{"formula": "cubic ordered Na0.75Li0.25Cl", "sg": "Pm-3m", "xc": "PBEsol", "GH [GPa]": 16.61, "E_Hill [GPa]": 41.46, "highest Gamma-point phonon wavenumber of the calculated cell [cm⁻¹]": 213.2, "VRH Poisson's ratio": 0.248, "longitudinal sound velocity vl (polycrystalline) [km/s]": 4.772, "speed of sound (shear waves, polycrystal) [km/s]": 2.762}
{"formula": "LuTiRu2", "sg": "Fm-3m", "xc": "PET-OMAD-S (machine-learned potential)", "speed of sound (shear waves, polycrystal) [km/s]": 2.326, "θD from elastic constants [K]": 309.7}
{"formula": "rutile SnO2", "sg": "P42/mnm", "case": "starting from the rutile prototype", "xc": "PET-OMAD-S (machine-learned potential)", "κl,avg (300 K) [W m-1 K-1]": 37.23, "lattice thermal conductivity perpendicular to the c axis at 300 K [W m-1 K-1]": 30.93, "c-axis lattice thermal conductivity at 300 K [W m-1 K-1]": 49.83, "average lattice thermal conductivity of the isotopically pure crystal at 300 K [W m-1 K-1]": 39.27, "experimental value": "thermal conductivity 0.302 W/(cm K), or 30.2 W/(m K) (ceramic, 310.5 K, 98 wt% SnO2, bulk density 6.56 g/cm3), thermal conductivity 55 W/(m K) (rutile, in the basal plane), thermal conductivity 51.4 W/(m K) (tetragonal, single crystal, along c, 298 K, laser flash)"}
{"formula": "Sn2GeSi", "sg": "P-4m2", "case": "+1% uniaxial strain along [001]", "xc": "PBEsol", "stiffness matrix element C44 [GPa]": 40.54, "strain energy [meV atom⁻¹]": 0.523, "VRH Poisson's ratio": 0.253, "longitudinal sound velocity vl (polycrystalline) [km/s]": 4.430, "speed of sound (shear waves, polycrystal) [km/s]": 2.549, "θD from elastic constants [K]": 278.2}
{"formula": "tetragonal TiCd", "sg": "P4/nmm", "xc": "PBEsol", "DOS near EF (about ±0.2 eV) [states/eV per atom]": 0.574, "stiffness matrix element C11 [GPa]": 193.5, "stiffness matrix element C12 [GPa]": 36.44, "stiffness matrix element C13 [GPa]": 68.22, "stiffness matrix element C33 [GPa]": 136.0, "stiffness matrix element C44 [GPa]": 55.71}
{"formula": "zincblende GaP", "case": "at the lattice parameters of AlP", "xc": "PW91", "harmonic mean of the directional hole effective masses [m₀]": 0.204, "experimental value": "unstrained GaP (F-43m): hole mass 0.67 m_e (300 K)"}
{"formula": "cubic Cd3PbF8", "sg": "Pm-3m", "xc": "PBE", "heat of formation [eV/atom]": -2.21}
{"formula": "trigonal YGaN2", "sg": "P3m1", "xc": "LDA", "heat of formation [eV/atom]": -1.12}
{"formula": "bct Sn", "sg": "I4/mmm", "xc": "r²SCAN", "bulk elastic modulus [GPa]": 42, "experimental value": "bulk modulus 56.65 GPa (body-centered tetragonal, high-pressure phase, extrapolated to zero pressure, diamond anvil XRD)"}
{"formula": "tetragonal PtCuAl4", "sg": "I422", "xc": "PBEsol", "heat of formation [eV/atom]": -0.46}
{"formula": "fluorite-type LaH2", "sg": "Fm-3m", "case": "under 5 GPa pressure", "xc": "r²SCAN", "DOS near EF (about ±0.2 eV) [states/eV per atom]": 0.288, "mean Fermi speed [10⁵ m/s]": 5.554, "Drude plasma energy ħω_p averaged over directions [eV]": 4.156, "orientation-averaged ρλ product [10⁻¹⁶ Ω m²]": 16.53, "experimental value": "LaH2 (Fm-3m): plasma energy 3.88 eV (film, ellipsometry)"}
{"formula": "KYS2", "sg": "R-3m", "xc": "PBE", "calculated lowest direct bandgap [eV]": 2.982}